Calculated properties

Ga2IrBa [Cmmm]; BEEF-vdW; electronic DOS in a window of about ±0.2 eV centered on the Fermi energy 0.654 states/eV per atom
TcF6 [R-3], at 1 GPa; r²SCAN+D3(BJ); a-axis length 4.816 Å; unit-cell parameter c 13.26 Å; calculated density 3.963 g/cm^3; avg. NN distance r_NN 1.824 Å; minimum distance from Tc to its nearest neighbors 1.824 Å; distance from Tc to its farthest first-shell neighbor 1.824 Å [measured: TcF6 (Im-3m) at ambient pressure: density 3 g/cm³]
AlNiLa [P-62m], +2.4% (0001) biaxial strain, out-of-plane dimension fixed; r2SCAN; electronic DOS in a window of about ±0.2 eV centered on the Fermi energy 0.740 states/eV per atom; total energy per atom referenced to zero strain 10.14 meV/atom; mean in-plane stress (negative in compression) 3.260 GPa
PtMoTi2 [P4/mmm]; HSE06 (remark: doubtful); ⟨v_F⟩ 4.709 10⁵ m/s
Au2Ba4O [P21/m]; MACE-MPA-0 (machine-learned potential); E_f -1.15 eV/atom
CoFe5 [Amm2], +0.8% uniaxial strain along [100]; r2SCAN; net magnetization 2.41 μ_B/atom
C10H10Au2Cl2N2O2 [P-1]; HSE06+D3; cell volume per atom 13.0 Å³/atom [measured: volume 12.81 Å³/atom (150 K, diffraction)]
Ni2In-type InCu2; MACE-MPA-0 (machine-learned potential); E_f 0.10 eV/atom [measured: formation enthalpy -24 kJ/mol (η)]
ordered Zr0.5Ti0.5PdSi [R3m]; OFR2; calculated E_g (direct) 1.289 eV
C3I3N3 [R-3c]; DD-r²SCANH; calculated E_g (direct) 5.074 eV
ScHSSe [Cmc21], +3% isotropic strain within the (010) plane; HSE06+D3(BJ); calculated VBM–CBM gap 2.07 eV
ordered Ga1.5Al1.5P2N [P3m1], -3.6% isotropic strain within the (11-20) plane; PET-OMat-S+D3(BJ) (machine-learned potential); cell volume per atom 16.0 Å³/atom
Ag2RuO2F4 [C2/m], -2% isotropic strain within the (010) plane; TPSSh; calculated E_g (direct) 1.735 eV
HgAgPS4 [I-4]; PBEsol; hole eff. mass (directional harmonic avg.) 0.696 m0
orthorhombic PbCsBr3 [Pnma], -1.5% isotropic strain within the (010) plane; WC; CBM effective mass 0.68 m0
Zr2TiV2N5 [R3m], under uniaxial strain of -1.5% in the [0001] direction; SG4; electronic DOS in a window of about ±0.2 eV centered on the Fermi energy 0.505 states/eV per atom; total energy per atom referenced to zero strain 2.161 meV/atom; σ_uniaxial (tensile > 0) -4.567 GPa